Simulation summary

V2Ti2SiGe3 (space group Fmm2, No. 42) by PET-OMat-S (machine-learned potential) -> G_H 58.83 GPa, polycrystalline Young's modulus (Hill) 153.9 GPa, maximum zone-centre phonon frequency ω_max of the modelled cell 368.9 cm-1, mixing enthalpy with respect to Pmm2 TiVGe2 and Pmm2 TiVSi2 9.098 meV atom⁻¹, Poisson's ratio from the Hill-averaged bulk and shear moduli 0.308, longitudinal sound velocity v_l (polycrystalline) 5.897 km s⁻¹
gamma-InSe, free-standing 2D crystal, 1 layer by SevenNet-0+D3(BJ) (machine-learned potential) -> formation energy -0.44 eV atom⁻¹
In2NAs (space group R3m), (11-20) surface, 7.7 Å film by SevenNet-0 (machine-learned potential) -> γ_surf 0.21 J m⁻²
In2CO (space group R3m, No. 160) by DFT-PBEsol -> calculated VBM–CBM gap 0.00 eV
MgSiTe3 (space group R3m, No. 160), free-standing 2D crystal, 2 layers by rVV10 -> nearest-neighbor distance averaged over all atoms 2.823 Å, vertical distance between the top and bottom atoms 17.43 Å, avg. interlayer spacing 10.36 Å
MnP2GeSe6, neutral Se vacancy in a sheet, 30-atom cell by DFT-PBEsol (remark: doubtful) -> CBM depth below vacuum 4.57 eV
CoRuSi2 (space group P21, No. 4), (100)-oriented surface, 9.2 Å film by DFT-PBE -> workfunction 4.40 eV
Zr5CN4 (space group I4/mmm, No. 139), (110)-oriented surface, 6.9 Å film by SevenNet-l3i5 (machine-learned potential) -> γ_surf 1.34 J m⁻²
Bi2Te2S (space group R-3m), sheet, 2 layers by HSE06@PBE -> calculated VBM–CBM gap 0.85 eV; vs measured: bulk Bi2Te2S (R-3m): band gap = 0.22 eV (polycrystal, from the Seebeck coefficient against temperature)
Zn2CdMgO4 (space group P3m1, No. 156), neutral missing Zn atom (V_Zn) (site 1 of 2), 32-atom cell, from the pure elements by DFT-PBEsol -> E_form 5.62 eV
TaScC2 (space group R-3m, No. 166), substitutional Pb on the Ta site (Pb_Ta), 1 in 7 by optB88-vdW (remark: doubtful: it includes the strain energy of another functional's geometry) -> substitution energy E_sub 8.17 eV
Ga2In2PAs2Sb (space group Pmm2, No. 25) by DFT-PBEsol (remark: doubtful) -> θ_D from elastic constants 269.8 K